fluorite-type strontium chloride was studied in vdW-DF-cx, where its unit cell dimension a equals 6.936 angstrom. Measurements on it find a = 6.99 Å (CaF2 type).
cubic Laves phase LuAl2 was studied in DFT-HSE06, where its unit cell dimension a equals 7.765 angstrom. Experiment gives it a = 7.744 Å (powder XRD).